1. ferberite (iron(II) tungstate), +1.5% biaxial strain in the (001) plane: MACE-MPA-0 (machine-learned potential) volume 12 Å^3/atom [measured: unstrained FeWO4 (P2/c): volume 11.66 Å³/atom (diffraction)]